Calculations on Pt₄AlGa₃Ge₄ (space group #215) with DFT (PBEsol) yield a min. optical phonon freq. at Γ (imag. as negative) of 81.34 cm-1. With DFT (r2SCAN), we obtain for Sr₂CoIrIn₄ (space group #38) a calculated E_gap of 0.00 eV. With hybrid DFT (HSE06), we obtain for ZnPbSn₂P₃Sb (space group #1) an average electron effective mass of 0.19 m0. With DFT (PBEsol), we obtain for Cu3Au-type TiPt₃ an atomic volume of 14.8 Å^3/atom. In experiments on it, the volume is 14.80 Å³/atom (diffraction). With r2SCAN+D3(BJ)-ATM, we obtain for NaAlP₂S₆ (space group #5) an atomic volume of 20.8 Å^3/atom. With SCAN, we obtain for LaPd₅Al₂ (space group #139) an electronic DOS in a window of about ±0.2 eV centered on the Fermi energy of 0.287 states/eV per atom. With N12, we obtain for WPt₃ (space group #221) a min. optical phonon freq. at Γ (imag. as negative) of 97.52 cm-1. Calculations on K4AgCl5 (space group R-3m) with r2SCAN+D3(BJ)-ATM yield an average electron effective mass of 0.65 m0. Calculations on Zr2Cu3In2 (space group R-3m) with hybrid DFT (HSE06) yield a calculated E_gap of 0.00 eV. With DFT (PBEsol), we obtain for In₂CO (space group #166) (remark: without LO-TO splitting) a highest optical phonon frequency at Γ of 527 cm-1. Calculations on Zr2VC3 (space group I4/mmm) with DFT (r2SCAN) yield an electronic DOS in a window of about ±0.2 eV centered on the Fermi energy of 0.376 states/eV per atom, a direction-averaged ωp of 4.314 eV, an ab-plane unscreened plasma frequency of 4.136 eV, an ωp ∥ c of 4.649 eV, a ρ0λ averaged over transport directions of 13.14 10⁻¹⁶ Ω m² and an in-plane ρλ product of 13.59 10⁻¹⁶ Ω m². Calculations on PdSnF₆ (space group #148) (-0.75% (0001) biaxial strain) with DFT (PBEsol) yield an electronic DOS in a window of about ±0.2 eV centered on the Fermi energy of 0.676 states/eV per atom, an E(ε) − E(0) of 0.099 meV/atom and an average in-plane stress (σxx + σyy)/2 (tensile > 0) of -0.072 GPa.